Simulation summary

Calculations on Hf4ZrFe5 (P4/mmm) with MACE-MPA-0 (machine-learned potential) yield an elastic constant C44 of 67.80 GPa, a Poisson's ratio (Hill average) of 0.271, a longitudinal speed of sound in a polycrystal of 4.639 km/s, a transverse speed of sound in a polycrystal of 2.601 km/s and an elastic Debye temperature of 345.6 K. Calculations on monoclinic Cu2Ni2Zn4SiGe (P2/m, monoclinic) with r²SCAN-L yield a density of states within about 0.4 eV of the Fermi level of 0.275 states/eV per atom. Calculations on the cubic Pt3O4(111) surface (Pm-3n, cubic) (4.8 Å thin film) with PBEsol yield a calculated band gap of 0.00 eV. Calculations on alpha-Sr2VO4 (I4/mmm) with PBEsol+DMFT yield a largest lasting moment of a d shell in the paramagnet of 0.683 μB and a largest instantaneous moment of a d shell of 1.575 μB. Calculations on tetragonal Sc4Co3Ga (P4/mmm, tetragonal) with r2SCAN yield a density of states within about 0.4 eV of the Fermi level of 0.435 states/eV per atom, a spin polarisation near the Fermi level of 9.58 % and a largest spin moment on one atom of 1.282 μB. Calculations on the neutral indium vacancy (site 4 of 4) in tetragonal Mg2In9Sn (P4/mmm, tetragonal) (24-site supercell, all Δμ = 0 relative to the elemental phases) with HSE06 (remark: doubtful: it includes the strain energy of another functional's geometry) yield a defect formation energy of 0.42 eV. With HSE06, we obtain for the (10-10) surface of Y3Ni2AuIn3 (P-62m) (6.5 Å film) (remark: doubtful) a density of states within about 0.2 eV of the Fermi level of 0.597 states/eV per atom. Calculations on the neutral lanthanum vacancy (next to 4 Ru and 10 Sn) in monoclinic La3Ru2Sn7 (P2/m, monoclinic) (24-site supercell, all Δμ = 0 relative to the elemental phases) with PBEsol yield a defect formation energy of 3.84 eV. Calculations on the trigonal Ga4NP2As(11-20) surface (P3m1, trigonal) (3.7 Å thin film) with PBEsol yield an electron affinity of 3.43 eV. Calculations on silver incorporated on the vanadium sublattice in zircon GdVO4 (1 in every 6 substituted) with RS-DDH (remark: doubtful) yield a calculated widest gap near the Fermi level of 2.041 eV. With AM05, we obtain for the (010) surface of Tl3SeF (P21/m) (8.5 Å film) an electron affinity of 2.39 eV. Calculations on monoclinic NbW3Co2Ni2Ge4 (Pm, monoclinic) with PBEsol yield an energy of formation of -0.20 eV per atom. Calculations on the tetragonal MoRu3Al2(110) surface (P4/mmm, tetragonal) (8.4 Å thin film) with r2SCAN yield a work function of 4.76 eV. With mBEEF, we obtain for the orthorhombic Y2InN(110) surface (Cmcm, orthorhombic) (10.3 Å thin film) a density of states within about 0.2 eV of the Fermi level of 0.644 states/eV per atom. With r2SCAN, we obtain for MoGaO4 (I41md) a volume of 10.7 Å³ per atom. Calculations on K4CuP2 (R-3m) with N12 yield a net moment of 0.14 μB per atom. With r2SCAN, we obtain for the (100) surface of AgTlI2 (I4/mcm) (8.2 Å film) an ionization potential of 6.15 eV. Calculations on a neutral lanthanum interstitial in rhombohedral Ba4La3YTe8 (R-3m, rhombohedral) (32-atom supercell) with PBEsol yield a density of states within about 0.4 eV of the Fermi level of 0.552 states/eV per atom. With PBEsol, we obtain for Hf4Zr2GaBi2 (Amm2) a transverse speed of sound in a polycrystal of 2.192 km/s and an elastic Debye temperature of 261.4 K. Calculations on a neutral Al-on-Sb antisite (next to 1 Al and 3 Ga) in Ga5AlAs3Sb3 (P3m1) (48-atom cell, from the pure elements) with vdW-DF3-opt2 (remark: doubtful: it includes the strain energy of another functional's geometry) yield a defect formation energy of 1.01 eV. With r2SCAN, we obtain for the hexagonal MgTi5(11-20) surface (P-6m2, hexagonal) (5.8 Å thin film) a surface energy of 1.75 J/m². Calculations on the trigonal Ta4Al2CN(11-20) surface (P-3m1, trigonal) (6.0 Å thin film) with r²SCAN+SOC (remark: doubtful: it includes the strain energy of another functional's geometry) yield a surface energy of 2.66 J/m². With r²SCAN+SOC, we obtain for tetragonal Hf3P (I-4, tetragonal) (remark: doubtful: it includes the strain energy of another functional's geometry) an energy of formation of -0.85 eV per atom. With PBEsol, we obtain for antimony incorporated on the tellurium sublattice in a sheet of WSTe (1 in every 12 substituted) a substitution energy of 1.32 eV. With HSE12, we obtain for tetragonal Mo5Si3 a density of states within about 0.4 eV of the Fermi level of 0.412 states/eV per atom. Calculations on Nb2SnO6 (C2/m) with SevenNet-l3i5 (machine-learned potential) yield a volume of 14.9 Å³ per atom. In the lab, Nb2SnO6 (C2/c) shows a volume of 12.87 Å³/atom (diffraction). Calculations on tetragonal TiNb2Mo2Co (I4/mmm, tetragonal) with HSE06 yield a volume of 15.4 Å³ per atom. With vdW-DF2, we obtain for neutral oxygen in an interstitial position in tetragonal YPd9In2 (P4/mmm, tetragonal) (24-site supercell, all Δμ = 0 relative to the elemental phases) (remark: doubtful: it includes the strain energy of another functional's geometry) a defect formation energy of -0.11 eV. Calculations on iron incorporated on the nickel sublattice (9-fold site) in tetragonal Mg3TiNi4 (P4/mmm, tetragonal) (1 in every 16 substituted) with r2SCAN yield a lattice constant a of 2.956 Å, a lattice constant c of 12.53 Å, a mean distance from the doped site to its 9 nearest neighbours of 2.609 Å and a change in volume per atom of -0.624 %. With HSE06, we obtain for tetragonal Fe2Al (I4_1/amd, tetragonal) a net moment of 1.76 μB per atom. Calculations on monoclinic Pt4Te3Se5 (Pm, monoclinic) with PBEsol yield a calculated band gap of 0.00 eV. With r2SCAN, we obtain for tetragonal LaSn2Sb (P4/mmm, tetragonal) a lattice constant a of 4.684 Å and a lattice constant c of 5.106 Å.